We ran r²SCAN0 on CdGaSbSe (R3m) (-1% isotropic strain within the (0001) plane) and found that its theoretical lowest direct bandgap is 1.723 eV.
When AlNbO4 (Cmmm) is calculated with DFT-LDA, the average volume per atom is 10.1 Å^3/atom.
When InO$_{4}$W (P2$_{1}$/c) is calculated with GGA-PBEsol, the lowest zone-center optical phonon frequency (negative if imaginary) is 81.88 cm-1.
When BaCu$_{2}$O$_{2}$ (I4$_{1}$/amd) (+4.5% shear, axes [001] and [100]) is calculated with r²SCAN, the average distance from each atom to its closest neighbor is 1.986 angstrom, the min. O–1NN distance is 1.821 angstrom and the maximum first-shell bond length around oxygen is 1.831 angstrom.
We ran r²SCAN on GaAl2BAs4 (Amm2) (on the lattice of GaAl2BP4) and found that its theoretical lowest direct bandgap is 0.761 eV.
When AgSnY (F$\bar{4}$3m) is calculated with HSE, the lowest zone-center optical phonon frequency (negative if imaginary) is 139.7 cm-1.
We ran r²SCAN on LiBSe2 (I-42d) (at 1.5 GPa) and found that its ε(0) is 7.7.
When BrPZn$_{2}$ (I$\bar{4}$2d) (-1.5% strain along the [001] axis, no transverse cell relaxation) is calculated with r²SCAN, the strain energy per atom is 1.237 meV atom⁻¹ and the uniaxial tensile stress (negative in compression) is -1.134 GPa.
When C$_{5}$Si$_{4}$Ta (P3m1) is calculated with r²SCAN, the average DOS within approximately ±0.2 eV of the Fermi level is 0.254 states/eV per atom.
We ran r²SCAN on ordered AlP$_{0.5}$Sb$_{0.5}$ (P3m1) (+3% strain along the [11$\bar{2}$0] axis, no transverse cell relaxation) and found that its theoretical lowest direct bandgap is 0.483 eV.
We ran PET-MAD-S 1.6+D3(BJ) (machine-learned potential) on HfO$_{3}$Pb (R3m) and found that its average volume per atom is 14.2 Å^3/atom. Experimentally, HfO3Pb (Pbam) has a volume of 13.97 Å³/atom (diffraction).
When Ag$_{5}$Hf (P4/mmm) (+2% isotropic strain within the (001) plane) is calculated with HSEsol, the average volume per atom is 17.7 Å^3/atom.